At the hybrid DFT (HSE06) level, orthorhombic CsAuZnSe<sub>2</sub> (Cmme, #67) shows a calculated lowest direct band-gap energy E<sub>dir</sub> of 2.855 eV and a directional harmonic mean hole mass ⟨1/m<sub>h</sub>*⟩⁻¹ of 0.694 m_0.
At the r2SCAN+D3(BJ) level, α-Bi<sub>2</sub>SeO<sub>5</sub> shows a calculated lowest direct band-gap energy E<sub>dir</sub> of 3.395 eV.
At the PBEsol+SOC level, tetragonal SrYF<sub>5</sub> (P4/mmm, #123) (same cell size and shape as SrLaF<sub>5</sub>) shows a calculated lowest direct band-gap energy E<sub>dir</sub> of 5.911 eV.
At the HSE06+D3(BJ) level, rhombohedral Pt<sub>3</sub>SeS<sub>5</sub> (R3, #146) shows a calculated lowest direct band-gap energy E<sub>dir</sub> of 1.505 eV.
At the DFT-PBEsol level, cubic Rb<sub>3</sub>RhH<sub>6</sub> (Fm-3m, #225) (under an applied pressure of 1.5 GPa) shows a calculated lowest direct band-gap energy E<sub>dir</sub> of 3.121 eV.
At the hybrid DFT (HSE06) level, Pb2Zn3STe4 (R3m) (on the lattice of Cd2Zn3STe4) shows a calculated lowest direct band-gap energy E<sub>dir</sub> of 1.182 eV.
At the revTPSS level, SrNiSeO6 (P312) (on the lattice of SrNiTeO6) shows a calculated lowest direct band-gap energy E<sub>dir</sub> of 1.154 eV.
According to hybrid DFT (HSE06), orthorhombic BeCdZnSe<sub>3</sub> (Imm2, #44) has a calculated lowest direct band-gap energy E<sub>dir</sub> of 2.522 eV.
At the HISS level, orthorhombic C<sub>13</sub>H<sub>9</sub>NSe (P2<sub>1</sub>2<sub>1</sub>2<sub>1</sub>, #19) (under an applied pressure of 4 GPa) shows a calculated lowest direct band-gap energy E<sub>dir</sub> of 3.187 eV.
At the M05-2X level, beta-Ga<sub>2</sub>Se<sub>3</sub> (Cc, #9) (ε_[010] = -0.5%, uniaxial) shows a calculated lowest direct band-gap energy E<sub>dir</sub> of 4.690 eV. In experiments on unstrained Ga2Se3 (β, Cc), the band gap is 1.98 eV (300 K, electrical).
At the HSEsol level, cubic AgSbF<sub>6</sub> (Fm-3m, #225) shows a calculated lowest direct band-gap energy E<sub>dir</sub> of 3.272 eV.
According to hybrid DFT (HSE06), monoclinic Ag<sub>2</sub>CdSiS<sub>3</sub>Te (Cm, #8) (+2.4% equibiaxial strain in (001)) has a calculated lowest direct band-gap energy E<sub>dir</sub> of 1.641 eV, a directional harmonic mean hole mass ⟨1/m<sub>h</sub>*⟩⁻¹ of 0.800 m_0, a strain energy of 4.652 meV per atom and an average in-plane stress (tensile positive) of 1.293 GPa.
At the DFT (LDA) level, WO3 (P6322) (on the lattice of TeO3) shows a calculated lowest direct band-gap energy E<sub>dir</sub> of 1.741 eV. Experiment gives unstrained WO3 (P21/c) a smallest direct gap of 3.5 eV (direct optical gap, photoelectrochemical).
At the hybrid DFT (HSE06) level, orthorhombic AgCuS (Cmcm, #63) shows a calculated lowest direct band-gap energy E<sub>dir</sub> of 1.088 eV. Experiment gives AgCuS (room-temperature orthorhombic (beta), Cmc21) a band gap of 0.9 eV (optical diffuse reflectance).
At the DFT-PBEsol level, rhombohedral ordered Ga<sub>0.25</sub>Al<sub>0.75</sub>As (R3m, #160) shows a calculated lowest direct band-gap energy E<sub>dir</sub> of 1.157 eV. Experiment gives Ga0.25Al0.75As (alloy, F-43m) a smallest direct gap of 2.42 eV (300 K, Schottky barrier photoresponse).
At the TPSSh level, tetragonal MgTl<sub>2</sub>Se<sub>4</sub> (P-42m, #111) shows a calculated lowest direct band-gap energy E<sub>dir</sub> of 0.943 eV.
According to GW (G₀W₀@r2SCAN), layered perovskite Sr<sub>2</sub>Nb<sub>2</sub>O<sub>7</sub> (Cmc2<sub>1</sub>, #36) (-4.5% equibiaxial strain in (001)) has a calculated lowest direct band-gap energy E<sub>dir</sub> of 5.283 eV. Measurements on unstrained Sr2Nb2O7 (layered perovskite, Cmc21) find a band gap of 3.9 eV.
At the DD-RSH-CAM level, CsBiS2 (R3m) (on the lattice of RbBiS2) shows a calculated lowest direct band-gap energy E<sub>dir</sub> of 2.241 eV. Experimentally, unstrained CsBiS2 (β, CsSbS2 type, P21/c) has a band gap of 1.43 eV.
At the hybrid DFT (HSE06) level, fergusonite LuNbO<sub>4</sub> (C2/c, #15) shows a calculated lowest direct band-gap energy E<sub>dir</sub> of 5.322 eV.
According to B3PW91, orthorhombic MgBe<sub>3</sub>S<sub>3</sub>Se (Pmm2, #25) (same cell size and shape as CdBe<sub>3</sub>S<sub>3</sub>Se) has a calculated lowest direct band-gap energy E<sub>dir</sub> of 4.325 eV.
According to hybrid DFT (HSE06), tetragonal Ca<sub>3</sub>BiClBr<sub>2</sub> (P4/mmm, #123) has a calculated lowest direct band-gap energy E<sub>dir</sub> of 2.500 eV and a directional harmonic mean hole mass ⟨1/m<sub>h</sub>*⟩⁻¹ of 0.345 m_0.
At the optB88-vdW level, Tl2SnSe3 (P-1) shows a calculated lowest direct band-gap energy E<sub>dir</sub> of 0.776 eV. Experimentally, Tl2SnSe3 (Pnma) has a band gap of 1.3 eV.
According to rVV10, triclinic C<sub>16</sub>H<sub>10</sub>O<sub>4</sub>S<sub>10</sub> (P-1, #2) has a calculated lowest direct band-gap energy E<sub>dir</sub> of 0.690 eV.
According to DFT (r2SCAN), Ta3V3N10 (Amm2) has a calculated lowest direct band-gap energy E<sub>dir</sub> of 0.720 eV.